With DFT-r2SCAN, we obtain for PtCu (P-6m2, hexagonal) a formation energy of -0.16 eV per atom. Calculations on ZnTe (F-43m) with PET-OMAD-S (machine-learned potential) yield a formation energy of -0.40 eV per atom. When ZnTe (F-43m) is measured, the formation enthalpy is -28.1 kcal/mol (298 K). With PET-OMat-S (machine-learned potential), we obtain for NbWAl6 (Cmmm) a formation energy of -0.28 eV per atom. Calculations on L12 TiRh3 with BLYP (remark: doubtful: it includes the strain energy of another functional's geometry) yield a formation energy of -0.57 eV per atom. Calculations on θ-TaN with DFT-PBEsol yield a formation energy of -1.33 eV per atom. Experiment gives TaN (phase not stated) a formation enthalpy of -252.4 kJ/mol (298 K). With SevenNet-0 (machine-learned potential), we obtain for maldonite (Au2Bi) a formation energy of 0.00 eV per atom. Calculations on CdZn2SeTe2 (I-4m2) with DFT-PBEsol yield a formation energy of -0.44 eV per atom. With DFT-PBE, we obtain for WGeC2 (P-4m2, tetragonal) a formation energy of 0.68 eV per atom. With PET-OMat-S (machine-learned potential), we obtain for A15 Mo3Si (Pm-3n) a formation energy of -0.33 eV per atom. In the lab, it shows a formation enthalpy of -125.2 kJ/mol (single crystal, 298 K). With DFT (LDA), we obtain for AgCuI2 (I4/mcm, tetragonal) (remark: doubtful: it includes the strain energy of another functional's geometry) a formation energy of 0.07 eV per atom. With DFT-PBEsol, we obtain for B2 YZn a formation energy of -0.36 eV per atom. In the lab, it shows a formation enthalpy of -89.7 kJ/mol (give or take 0.023, extrapolated from higher temperatures, at 298 K, from the vapour pressure of zinc). Calculations on HfPdSi (F-43m) with rev-vdW-DF2 yield a formation energy of -0.73 eV per atom.